First-principles data

Calculations on ordered Cd0.5Hg0.5S0.5Te0.5 (space group #160) with GGA-PBE yield a minimum optical phonon frequency ω_min at the Γ point (imaginary modes negative) of 22.47 cm^-1.

With HSEsol, we obtain for NbInBa2O6 (space group #123) a calculated Eg^dir of 2.711 eV.

Calculations on berlinite AlPO4 (space group #152) ([1-100]–[11-20] shear strain: +1.2%) with GGA-PBE (remark: doubtful) yield a hole conductivity effective mass (directional harmonic mean) of 4.029 mₑ.

With HSE06@PBE, we obtain for ordered Cd0.75Zn0.25S (space group #8) a calculated VBM–CBM gap of 2.29 eV.

With PET-OMat-S (machine-learned potential), we obtain for VTa2O6 (space group #65) a θD from the mean sound velocity of 475.2 K.

Calculations on ordered WS1.5Se0.5 (space group #25) (+2% [001] uniaxial strain, lateral dimensions fixed) with HSE06@PBE yield a calculated Eg^dir of 1.731 eV.

With PET-OMat-S (machine-learned potential), we obtain for LiGeTaO5 (space group C2/c) (+2.4% uniaxial strain along [010]) a total energy per atom referenced to zero strain of 3.361 meV atom⁻¹ and an axial stress under uniaxial loading (tensile positive) of 3.415 GPa.

Calculations on delta′-NbN (space group #194) with rSCAN yield a mean density of states in a window of roughly ±0.2 eV centred on EF of 0.191 states/eV per atom and a mean Fermi velocity ⟨vF⟩ of 4.383 10⁵ m/s.

Experiment gives unstrained CsPbBr3 (cubic perovskite, Pm-3m) a = 5.874 Å. Experiment gives unstrained CsPbBr3 (orthorhombic, Pnma) a density of 4.86 g/cm³. With r²SCAN, we obtain for cubic CsPbBr3 (space group Pm-3m) (+0.8% uniaxial strain along [111]) a lattice parameter a of 5.947 Å, a density ρ of 4.578 g cm⁻³, a mean nearest-neighbour distance of 3.217 Å, a minimum distance from Pb to its nearest neighbors of 2.974 Å, a longest Pb bond length in the first coordination shell of 2.974 Å and a strain averaged over the two transverse directions of -0.316 %.

With revPBE, we obtain for VTa3O10 (space group #6) a cell volume per atom of 13.8 A^3/atom.

Calculations on VSnS4 (space group P2/m) with PBE+D3(BJ) (remark: not the ground state) yield a ΔHf of -0.65 eV per atom.

With GGA-PBEsol, we obtain for Ta6GeSi (space group Pm-3) a lattice parameter a of 5.091 Å, a density ρ of 14.93 g cm⁻³, a mean nearest-neighbour distance of 2.602 Å, a minimum distance from Ge to its nearest neighbors of 2.851 Å and a longest Ge bond length in the first coordination shell of 2.851 Å.

With PW91, we obtain for TiLaO2S (space group #123) a mean density of states in a window of roughly ±0.2 eV centred on EF of 0.392 states/eV per atom.

In experiments on In0.8Al0.2P (P63mc), the band gap is 1.8 eV (nanostructure, 300 K, broad cathodoluminescence peak assigned to the shell). With PBE0, we obtain for ordered In0.8Al0.2P (space group #160) a calculated Eg^dir of 2.427 eV.

Calculations on ordered Na0.5Li0.5PSe2 (space group #8) with PBEsol+D3 (remark: doubtful: the gap is so narrow that the bands may be inverted) yield a hole conductivity effective mass (directional harmonic mean) of 0.114 mₑ.

Experimentally, BaSi2 (orthorhombic, Pnma) has a highest zone-centre phonon of 486 cm⁻¹ (film, Raman microscopy). With r²SCAN, we obtain for trigonal BaSi2 (remark: without LO-TO splitting) a top zone-centre optical mode of 403 cm^-1.

Calculations on PbZnSSe (space group R3m) (on the lattice of CdZnSSe) with GGA-PBEsol (remark: doubtful: the gap is so narrow that the bands may be crossed or inverted) yield a calculated Eg^dir of 1.212 eV.

Calculations on Ni2CdO4 (space group #227) (+1.5% (110) biaxial strain, out-of-plane dimension fixed) with SevenNet-0 (machine-learned potential) yield a total energy per atom referenced to zero strain of 2.422 meV atom⁻¹ and an average in-plane stress (σxx + σyy)/2 (tensile > 0) of 3.871 GPa.

Calculations on AgW3 (space group #166) with MACE-MPA-0 (machine-learned potential) yield a minimum optical phonon frequency ω_min at the Γ point (imaginary modes negative) of -29.49 cm^-1.

With GGA-PBEsol, we obtain for byströmite (MgSb2O6) (remark: without LO-TO splitting) a top zone-centre optical mode of 775 cm^-1.

Calculations on YLa3O6 (space group #156) (-3% [1-100] uniaxial strain, lateral dimensions fixed) with revPBE yield a me* of 1.58 mₑ.

Calculations on RuWO4 (space group #47) with GGA-PBE yield a cell volume per atom of 11.1 A^3/atom.

In the lab, unstrained TiO2 (anatase, I41/amd) shows a smallest direct gap of 3.5 eV. With RPBE, we obtain for TiO2-II (space group #60) (-2.4% (010) biaxial strain) a calculated Eg^dir of 2.729 eV.

With optB88-vdW, we obtain for Zr2PbBaO6 (space group #123) a calculated Eg^dir of 3.538 eV.